Computed values

At the revTPSS level, Ru substituting for Mg in MgO2 (Pa-3) (1 in 8) shows a net spin moment of the cell of 2 μB and a largest spin moment on one atom of 0.891 μB.
At the r2SCAN+D3(BJ) level, a Ga atom occupying a Pd lattice site in monoclinic PdNb₂S₄Se₂ (C2/m) (1 in 5) shows a substitution energy of 0.4 eV.
At the GGA-PBEsol level, the (110) tetragonal V₅W₄Cr surface (P4/mmm) (6.4 Å film) shows a work function of 4.9 eV.
At the GGA-PBEsol level, a Hf atom occupying a Ti lattice site in orthorhombic K₂TiO₃ (Cmcm) (1 in 6) (remark: doubtful: two programs disagree under PBEsol) shows a substitution energy of -0.2 eV.
According to LDA, the (100) surface of Mg5Sb (Cmmm) (6.6 Å film) (remark: doubtful: it includes the strain energy of another functional's geometry) has a surface energy of 0.8 J/m2.
According to r²SCAN, a Mg atom occupying an Ag lattice site in cubic AgSnBi (F-43m) (1 in 8) has a density of states within about 0.4 eV of the Fermi level of 0.346 states/eV per atom.
At the r²SCAN level, a slab cut parallel to the (001) plane of CoCr₂Te₄ (about 12 Å thick (on the ordered crystal's own axes), with S for the outermost Te) shows a density of states within about 0.2 eV of the Fermi level of 0.404 states/eV per atom, a spin polarisation near the Fermi level of 84.47 % and a largest spin moment on one atom of 3.373 μB.
According to r2SCAN+D3(BJ), A15 V₃Au has a density of states within about 0.4 eV of the Fermi level of 1.319 states/eV per atom.
According to rev-vdW-DF2, a Ta atom occupying a Mo lattice site in triclinic V₂MoSe₆ (P-1) (1 in 4) has a density of states within about 0.4 eV of the Fermi level of 0.496 states/eV per atom.
At the r2SCAN+SOC level, the (10-10) hexagonal CaAu₂In surface (P6₃/mmc) (12.2 Å film) shows a density of states within about 0.2 eV of the Fermi level of 0.468 states/eV per atom.
At the PET-OMat-S (machine-learned potential) level, hexagonal Mn₅Co (P-62m) shows a lowest optical phonon at the zone centre (negative if imaginary) of 171.5 cm⁻¹.
At the LDA level, the (11-20) surface of Co2Cu5 (R-3m) (3.7 Å film) (remark: doubtful: it includes the strain energy of another functional's geometry) shows a surface energy of 2.8 J/m2.
According to HSE12, a Ni atom occupying a Co lattice site in tetragonal Y₂CoPtC (P4/mmm) (1 in 6) has a density of states within about 0.4 eV of the Fermi level of 0.326 states/eV per atom.
At the HSE06 level, ThCr2Si2-type SrCo₂Si₂ shows a density of states within about 0.4 eV of the Fermi level of 0.230 states/eV per atom.
At the SevenNet-l3i5 (machine-learned potential) level, hexagonal NbZn₃ (P-6m2) shows a volume of 16 Å³/atom. In experiments on NbZn3 (Pm-3m), the volume is 15.22 Å³/atom (diffraction).
According to HISS, the (100) tetragonal Ba₂MgS₂I₂ surface (I4/mmm) (12.4 Å film) has a computed band gap of 3.3 eV.